Computed values

Q: What does GFN1-xTB (tight binding) give for SnSi3 (space group P-4m2) (at 0.5 GPa)?
A: The cell volume per atom is 23.9 Å^3/atom.

Task: estimate the MGGAC result for Au1 Cu1 Nb2 V1 (space group I4mm).
Answer: theoretical energy band gap 0.00 eV

Q: What does AM05 give for Ba1 O1 Se1 Zn1 (space group Cmcm)?
A: The cell volume per atom is 20.7 Å^3/atom.

Task: estimate the PET-OMat-S (machine-learned potential) result for Ir1 Si5 Ti2 (space group C222).
Answer: cell volume per atom 14.0 Å^3/atom

Q: What does MACE-MPA-0 (machine-learned potential) give for Au3 Li1 (space group Pm-3m)?
A: The formation energy from the elements is -0.36 eV per atom.

Task: estimate the PBEsol result for Ag4 S1 Se1 Te4 Ti2 (space group Cm).
Answer: elastic Debye temperature θ_D 129.5 K

Task: estimate the LDA result for Se4 Si3 (space group Pbam) (remark: doubtful: it relaxed to a cell whose proportions differ from the given one's by over 8%).
Answer: frequency of the lowest Γ-point optical mode (negative values denote imaginary frequencies) 47.07 cm⁻¹

Q: What does HSE06 give for Ba2 O6 Pb1 Ti1 (space group Fm-3m)?
A: The theoretical E_g (direct) is 2.997 eV.

Q: What does PET-OMat-S (machine-learned potential) give for Ga1 Ge2 La1 Ti1 (space group I-4m2)?
A: The frequency of the lowest Γ-point optical mode (negative values denote imaginary frequencies) is 90.62 cm⁻¹.

Task: estimate the PBEsol result for Au1 Cu1 La2 (space group P4/mmm).
Answer: formation energy from the elements -0.40 eV per atom

Task: estimate the HSE06 result for Ca2AuO2Cl (space group R-3m) (on the lattice of Ca2AuO2Br).
Answer: theoretical E_g (direct) 4.199 eV

Task: estimate the r²SCAN+SOC result for YMoN3 (space group Cmcm).
Answer: cell volume per atom 13.5 Å^3/atom

Q: What does LDA give for O6 Ru1 Sc1 Sr2 (space group Fm-3m) (remark: not the ground state)?
A: The mean density of states in a window of roughly ±0.2 eV centred on E_F is 0.506 states/eV per atom, the degree of spin polarisation around E_F is 10.74 % and the maximum local spin moment is 0.875 μB.
Experiment gives O6 Ru1 Sc1 Sr2 (P21/c) an ordered moment of 1.97 μB (for Ru, 3 K, neutron powder diffraction).

Q: What does r²SCAN+SOC give for Au2 V3 (space group I4/mmm)?
A: The formation energy from the elements is -0.12 eV per atom.

Task: estimate the PBEsol result for Sr2OsGa (space group R3m).
Answer: mean density of states in a window of roughly ±0.2 eV centred on E_F 0.776 states/eV per atom, Hill-averaged shear modulus G_H 10.39 GPa, E_Hill 27.71 GPa, C11 86.38 GPa, C12 47.42 GPa and C13 8.48 GPa

Task: estimate the r2SCAN result for Ag1 Nb2 (space group P4/nmm).
Answer: cell volume per atom 17.8 Å^3/atom